tetragonal Mo2B (I4/mcm): theory against experiment

Formation energy
- calculated, SevenNet-l3i5 (machine-learned potential): -0.352 eV/atom
- calculated, DFT (PBE): -0.323 eV/atom
- calculated, r2SCAN+rVV10: -0.335 eV/atom
- calculated, MACE-MPA-0 (machine-learned potential): -0.335 eV/atom
- calculated, DFT (r2SCAN): -0.326 eV/atom
- calculated, RPA@r2SCAN: -0.332 eV/atom
- calculated, DFT (PBEsol): -0.361 eV/atom
- calculated, SG4: -0.38 eV/atom
- calculated, PET-OMAD-S (machine-learned potential): -0.353 eV/atom
- calculated, hybrid DFT (HSE06): -0.34 eV/atom
- calculated, r2SCAN+SOC: -0.327 eV/atom
- lab: -25.5 kcal/mol, or -0.369 eV/atom (formation enthalpy, 298 K)

Lattice constant a
- calculated, DFT (r2SCAN): 5.544 Å
- calculated, DFT (LDA): 5.464 Å
- lab: 5.547 Å (tetragonal I4/mcm, 0 K)
- lab: 5.55 Å (C16)
- lab: 5.543 Å (CuAl2 type)
- lab: 5.54 Å (CuAl2 type (C16))

Band gap
- calculated, DFT (LDA): 0.00 eV
- calculated, rMGGAC: 0.00 eV
- calculated, vdW-DF3-opt1: 0.00 eV
- calculated, DFT (PBE): 0.00 eV
- calculated, revTPSS: 0.00 eV
- calculated, TPSS: 0.00 eV
- calculated, DFT (r2SCAN): 0.00 eV
- calculated, PBEsol+DMFT: 0.00 eV
- calculated, DFT (PBEsol): 0.00 eV
- calculated, mBEEF: 0.00 eV
- calculated, WC: 0.00 eV
- calculated, r2SCAN+rVV10: 0.00 eV
- calculated, TM: 0.00 eV
- calculated, hybrid DFT (HSE06): 0.00 eV
- lab: 0 eV (a metal, no gap)

Volume
- calculated, PET-OMAD-S (machine-learned potential): 11.94 Å³/atom
- calculated, MACE-MPA-0 (machine-learned potential): 12.03 Å³/atom
- calculated, r2SCAN+SOC: 12.14 Å³/atom
- calculated, PET-OMat-S (machine-learned potential): 12.23 Å³/atom
- calculated, DFT (LDA): 11.69 Å³/atom
- calculated, r2SCAN+rVV10: 12.07 Å³/atom
- calculated, hybrid DFT (HSE06): 11.97 Å³/atom
- calculated, SevenNet-l3i5 (machine-learned potential): 12.32 Å³/atom
- calculated, DFT (PBEsol): 11.94 Å³/atom
- calculated, SG4: 11.96 Å³/atom
- calculated, DFT (r2SCAN): 12.14 Å³/atom
- calculated, rev-vdW-DF2: 12.15 Å³/atom
- calculated, SCAN: 12.11 Å³/atom
- calculated, DFT (PBE): 12.24 Å³/atom
- lab: 12.15 Å³/atom (diffraction)

Bulk modulus
- calculated, DFT (r2SCAN): 305 GPa
- calculated, DFT (PBE): 292 GPa
- lab: 310 GPa (powder, XRD in a diamond anvil cell to 40 GPa)